Simulation summary

[PET-OMat-S (machine-learned potential)] ZrMo3Si4 (Pmm2) (remark: doubtful: it relaxed to a cell whose proportions differ from the given one's by over 8%): lowest optical phonon at the zone centre (negative if imaginary) = 64.36 cm⁻¹
[DFT-PBEsol] orthorhombic Nb1 O8 Ru1 W2 (Cmmm), at 3 GPa (remark: doubtful): density of states within about 0.4 eV of the Fermi level = 0.310 states/eV per atom
[DFT-PBEsol] Sr2MgWO6 (I4/m): computed band gap = 3.0 eV [measured: optical gap = 3.6 eV (at room temperature, from the onset of optical absorption)]
[DFT-PBE] tetragonal Ca1 Na1 O2 (P4/mmm) (remark: doubtful: it includes the strain energy of another functional's geometry): formation energy = -1.8 eV/atom